[optB88-vdW] fluorite-type AuIn2: volume = 25 Å³/atom [measured: volume = 22.91 Å³/atom (diffraction)]
[SCAN] Li2ZnSnSe4 (Pc): volume = 25 Å³/atom [measured: volume = 24.45 Å³/atom (296 K, diffraction)]
[r²SCAN+D3] NaYbP2S6 (No. 2): volume = 22 Å³/atom
[BEEF-vdW] NaB15 (sodium boride) (No. 74): volume = 8 Å³/atom [measured: volume = 7.92 Å³/atom (diffraction)]
[HSE06] Ba4Ge3S9Cl2 (No. 173): volume = 29 Å³/atom [measured: volume = 27.96 Å³/atom (293 K, diffraction)]
[HSEsol] C14 LaOs2: volume = 19 Å³/atom [measured: LaOs2 (Fd-3m): volume = 19.29 Å³/atom (diffraction)]
[OFR2] alpha-Co (No. 194): volume = 10 Å³/atom [measured: volume = 11.07 Å³/atom (diffraction)]
[vdW-DF-cx] hexagonal PtPb: volume = 22 Å³/atom [measured: volume = 21.49 Å³/atom (diffraction)]
[vdW-DF3-opt2] γ'-MoC (P63/mmc): volume = 10 Å³/atom
[BLYP] tetragonal Mn2B: volume = 9 Å³/atom [measured: volume = 9.29 Å³/atom (diffraction)]
[optB86b-vdW] C14 TiCr2: volume = 13 Å³/atom [measured: volume = 14.05 Å³/atom (diffraction)]
[LDA] hexagonal YAlO3 (P63/mmc): volume = 11 Å³/atom [measured: volume = 12.34 Å³/atom (diffraction)]